Simulation summary

BLYP predicts that rock-salt NaH has a lattice parameter a of 4.846 Å. Measurements on it find a = 4.879 Å (fcc). SCAN gives InSb₂Se₄Br (space group C2/m, no. 12) a lattice parameter a of 21.079 Å, a unit-cell edge length b of 4.021 Å, a length of lattice vector c of 12.174 Å and a beta of 118.90 deg. Experiment gives it a = 20.772, b = 4.002, c = 11.939 Å (293 K, X-ray diffraction, on the paper's own axes). PBE predicts that La5Ge3 (space group P63/mcm) has a lattice parameter a of 9.035 Å and a length of lattice vector c of 6.931 Å. Experiment gives La5Ge3 (P63/mcm) a = 8.946, c = 6.893 Å (polycrystal, powder X-ray diffraction). PBE gives HoPO4 (space group I41/amd) a lattice parameter a of 6.945 Å and a length of lattice vector c of 6.033 Å. In the lab, it shows a = 6.877, c = 6.018 Å (xenotime, single crystal, single-crystal X-ray diffraction).